cubic CsHgCl3 [Pm-3m] by r2SCAN+rVV10 → volume 29.5 Å³ per atom [measured: volume 32.20 Å³/atom (diffraction)]
As1 Mg1 Na1 [P4/nmm, No. 129] by a fit to the RPA's screening (on r2SCAN's bands) → inverse range of the screening 1.08 Å⁻¹
Ge2I3Cl [P3m1] by HSE06 → theoretical least direct gap 2.55 eV
Cs1 F6 Lu1 Rb2 [Fm-3m, No. 225] by r2SCAN → net magnetic moment 0.00 μB per atom
BaGa2SnSe6 [P1] by r2SCAN → net magnetic moment 0.00 μB per atom
TiNF [P4/nmm] by HSE06 → theoretical band gap 1.51 eV
Cs1 F6 K1 Zr1 [F-43m, No. 216] by DD-r2SCANH with spin-orbit coupling → excess of the least direct gap over the band gap by DD-r2SCANH 0.00 eV
As1 Na1 Te2 [R-3m, No. 166] by HSE06 → theoretical least direct gap 1.53 eV
SbS2 [P-3m1] by PBEsol → density 4.46 g/cm³, states at Fermi level 0.54 per eV per atom
Cl6 Cs2 Mn1 Sn1 [P4/mmm, No. 123] by r2SCAN+rVV10 → hole mass in the heaviest direction 8.56 mₑ, holes' distance to the next band at their edge 2.28 eV, electrons' least distance to the next band, among the states near their edge 0.07 eV, holes' least distance to the next band, among the states near their edge 2.15 eV, distance from the electrons' edge to the other spin's 0.00 eV, distance from the holes' edge to the other spin's 0.00 eV
Ca1 Mg1 Te2 [R-3m, No. 166] by r2SCAN+rVV10 → net magnetic moment 0.00 μB per atom
CaMgPd [Pnma] by r2SCAN → net magnetic moment 0.00 μB per atom
ScNb3C4 [Pm-3m] by r2SCAN → net magnetic moment 0.00 μB per atom
Al2 Mg1 S2 Te2 [R-3m, No. 166] by r2SCAN, averaged at 300 K → mean hole mass 1.07 mₑ
S3 Si1 Tl2 [P-1, No. 2] by r2SCAN → net magnetic moment 0.00 μB per atom
I3 P1 [P63, No. 173] by r2SCAN+rVV10 → volume 39.5 Å³ per atom
Ca2 F1 N1 [Fd-3m, No. 227] by r2SCAN → formation energy -2.26 eV per atom
Pt1 Se1 Tl1 [P213, No. 198] by r2SCAN → formation energy -0.27 eV per atom
B6 Th1 [Pm-3m, No. 221] by PBEsol, quasi-harmonic to first order → mean linear thermal expansion at 300 K by PBEsol 5.8 10⁻⁶/K, mean linear thermal expansion from 300 to 1000 K by PBEsol 7.8 10⁻⁶/K, mean Grüneisen parameter at 300 K by PBEsol 1.45, thermal pressure coefficient at 300 K by PBEsol 3.46 MPa/K
CaMnCdP2 [P21/m] by r2SCAN+rVV10, averaged at 300 K → mean hole mass 0.49 mₑ
B2 Mg1 O6 Pt1 [R-3, No. 148] by HSE06 → theoretical band gap 4.12 eV
Ho2ScTaO7 [Imma], (031) surface by r2SCAN → surface energy 1.24 J/m²
Os1 Ti2 [P-3m1, No. 164] by r2SCANh → net magnetic moment 0.03 μB per atom
Be1 Li2 Si1 [R-3m, No. 166] by r2SCAN → phonon-limited resistivity at 300 K along the best direction 20.70 μΩ cm, ratio of the highest to the lowest resistivity by direction 23.06, phonon-limited resistivity at 77 K by Ziman's formula in r2SCAN 2.57 μΩ cm, rise of the phonon-limited resistivity with temperature at 300 K in r2SCAN 0.46 % per K, Drude lifetime of the electrons at 300 K in r2SCAN 23.0 fs, plasma energy in r2SCAN 2.64 eV